* BaMgPd2Al2 (space group P-3m1): DFT-HSE06 theoretical E_g 0.00 eV
* Y2GeO5 (space group Cmc21), +2% biaxial strain in the (001) plane: DFT-PBEsol theoretical E_g 2.22 eV
* tetragonal Cu₂ZnSnSe₄ (space group P4̄2m): rev-vdW-DF2 theoretical E_g 0.00 eV [expt.: Cu2ZnSnSe4 (I-4): band gap 1.0 eV]
* cubic MgNiCuZn (space group F4̄3m), external pressure of 2.5 GPa: DFT-HSE06 theoretical E_g 0.00 eV